Simulation summary

| Compound | Space group | System | experiment | Theory | Theoretical band gap [eV] |
|---|---|---|---|---|---|
| rock-salt AgCl | Fm-3m | - | band gap = 3.2 eV (298 K) | PBE | 0.92 |
| monoclinic ZrTiGe2Si2 | C2 | - | - | LAK | 0.00 |
| hexagonal indium(II) sulfide | P6_3/mmc | two-dimensional crystal, 1 layer | bulk InS (orthorhombic, Pnnm): band gap = 1.9 eV | r2SCAN+D3(BJ) | 2.29 |
| V2N | I41/amd | (110) surface, 7.0 Å film | - | vdW-DF2 | 0.00 |
| rhombohedral RuIr (11-20) | R-3m | 4.0 Å film | - | PBEsol | 0.00 |
| BiIr2NbS8 | Pmn21 | - | - | LDA | 0.00 |
| Si2GeSn | P3m1 | (11-20) surface, 10.3 Å film, hydrogen-capped | - | HSEsol | 1.59 |
| hexagonal MnMoN2 | P6_3/mmc | - | - | r2SCAN | 0.00 |
| ZrCrN2 | P-6m2 | - | - | HSE06 | 0.00 |
| LiMgAs | P4/nmm | - | - | HSE06 | 0.00 |
| trigonal Ge6SiC | P3m1 | - | - | r2SCAN | 0.00 |
| orthorhombic MnRuP2 (0 1 0) | Pmc2_1 | 18.3 Å film | - | PBE | 0.00 |
| Föppl-structure dilithium peroxide (11-20) | - | 6.3 Å film | bulk LiO (P63/mmc): optical gap = 3.0 eV (powder, 295 K, UV/Vis diffuse reflectance) | PBE | 2.26 |
| tetragonal Be2SeS | P-4m2 | - | - | HSE06@PBE | 3.35 |
| Mg2CdCl6 | P-31m | - | - | PBE0 | 6.42 |
| AgSbO3 | R-3c | - | AgSbO3 (phase not stated): band gap = 2.3 eV | MS2 | 0.00 |